First-principles data

Ga3N2P (Cmc2_1) by DFT-PBE => εs 13.1
Ga2AlP3 (I-4m2), (100) surface, 7.7 Å film by PBE+D3 => CBM depth below vacuum 4.24 eV
manganese bismuth (P6_3/mmc), substitutional antimony impurity at the bismuth site, doped with 25% antimony by DFT-PBEsol => net magnetic moment of the simulation cell (spin only) 12.28 Bohr magnetons, maximum spin magnetic moment on a single atom 3.124 Bohr magnetons
AlAsGaSb(010) (Cm), 10.5 Å thick film by HSE06@PBE => IP 5.16 eV
AgBaBi (P6_3/mmc), neutral hydrogen interstitial defect, 24 atoms/cell by DFT-PBE (remark: doubtful) => net magnetic moment of the simulation cell (spin only) 0.090 Bohr magnetons, maximum spin magnetic moment on a single atom 0.018 Bohr magnetons
Co6Pd (C2/m) by DFT-PBEsol => formation energy per atom 0.06 eV atom⁻¹
GeNiPdSi (Pmn2_1) by PET-OMat-S (machine-learned potential) => formation energy per atom -0.39 eV atom⁻¹
Ni4Pd(100) (C2/m), 10.8 Å thick film by DFT-r2SCAN => magnetic moment 0.69 Bohr magnetons per atom
manganese telluride (P-3m1), neutral native manganese interstitial, 36-atom host supercell, Mn-rich regime by DFT-PBEsol => formation energy E_f 1.09 eV
Cd2SeTe (R3m), (11-20) surface, 8.9 Å film by DFT (LDA) => surface energy per unit area 0.34 J m-2
PdPt3Si2 (C222), substitutional indium impurity at the palladium site, sublattice concentration 1/4 by DFT-PBE => substitutional energy 2.46 eV
dicalcium nitride (R-3m) by DFT-PBEsol => formation energy per atom -0.86 eV atom⁻¹
CoNi3Si8 (Pm-3m), neutral Si vacancy, 24-atom cell by DFT-PBE => mean density of states in a window of roughly ±0.4 eV centred on EF 0.281 states/eV per atom
As2S3 (Pnma) by PBE+D3(BJ) => volume 20.8 A^3/atom [experiment: As2S3 (P21/c): volume 23.38 Å³/atom (diffraction)]
NbSi4Ti (Amm2), substitutional germanium impurity at the silicon site (site 4 of 4), doped with 5% germanium by DFT-PBEsol => mean density of states in a window of roughly ±0.4 eV centred on EF 0.404 states/eV per atom
YSc2N3 (Cmcm), Ge substituting for N (next to 5 Sc and 1 Y), 1 in 12 by DFT-PBE => unit-cell parameter a 4.741 Å, lattice parameter b 14.28 Å, cell parameter along the c axis 4.743 Å, mean dopant-site bond length (CN = 6) 2.551 Å, volumetric strain based on volume per atom 5.732 %
indium antimonide(010) (Pmmn), 12.0 Å thick film by DFT-PBE => surface energy per unit area 0.20 J m-2
cesium magnesium chloride (P6_3/mmc) by rSCAN (remark: doubtful: it includes the strain energy of another functional's geometry) => formation energy per atom -2.25 eV atom⁻¹
GaIn3N4(010) (Cm), 5.2 Å thick film by SCAN (remark: doubtful: it includes the strain energy of another functional's geometry) => surface energy per unit area 1.59 J m-2
WSTe (R3m) by r2SCAN+rVV10 => computed E_gap 0.61 eV
Mo2S3Se (P-3m1), substitutional chlorine impurity at the sulfur site (site 1 of 3), sublattice concentration 1/18 by DFT (LDA) => computed energy of the lowest unoccupied state relative to the highest occupied state 0.000 eV
hafnium nitride(10-10) (P6_3/mmc), 5.5 Å thick film by DFT-r2SCAN (remark: doubtful) => mean density of states in a window of roughly ±0.2 eV centred on EF 0.232 states/eV per atom
IrMo2O8Ru (P2/m) by DFT-r2SCAN => formation energy per atom -1.58 eV atom⁻¹
titanium nitride iodide, substitutional sulfur impurity at the nitrogen site in a sheet, sublattice concentration 1/8 by DFT (LDA) (remark: doubtful) => net magnetic moment of the simulation cell (spin only) 0.000 Bohr magnetons, maximum spin magnetic moment on a single atom 0.000 Bohr magnetons
Be2O5Zn3 (Imm2) by LAK (remark: doubtful: it includes the strain energy of another functional's geometry) => formation energy per atom -2.15 eV atom⁻¹
TiTaO4 (Cmmm), (010) surface, 10.1 Å film by DFT-PBEsol => mean density of states in a window of roughly ±0.2 eV centred on EF 0.441 states/eV per atom, spin polarization ratio near the Fermi energy 63.36 %, maximum spin magnetic moment on a single atom 0.535 Bohr magnetons
Al3As2Sb (Imm2) by DFT-PBEsol => G_VRH 35.27 GPa, Young's modulus (Voigt–Reuss–Hill average) 89.66 GPa, νH 0.271, Vickers hardness (empirical model) 5.326 GPa, longitudinal wave velocity of the polycrystalline aggregate 5.351 km/s
CsCl-type LiPd (Pm-3m) by DFT-r2SCAN => mean density of states in a window of roughly ±0.4 eV centred on EF 0.298 states/eV per atom
As2CCa2Y2 (P-6m2) by DFT-r2SCAN (remark: doubtful: the average over energy may be far from the value at the Fermi level itself, and can even change the other way) => mean density of states in a window of roughly ±0.4 eV centred on EF 0.092 states/eV per atom
chalcopyrite copper aluminum disulfide(110), 9.4 Å thick film by PBE+D3 => IP 5.54 eV
Ag2Ni3Sn2(001) (C2/m), 5.0 Å thick film by DFT-PBEsol => mean density of states in a window of roughly ±0.2 eV centred on EF 0.877 states/eV per atom
CGe2Si3 (P3m1), neutral germanium-on-silicon antisite defect (next to 3 C and 1 Ge), 24 atoms/cell by DFT (LDA) => mean density of states in a window of roughly ±0.4 eV centred on EF 0.134 states/eV per atom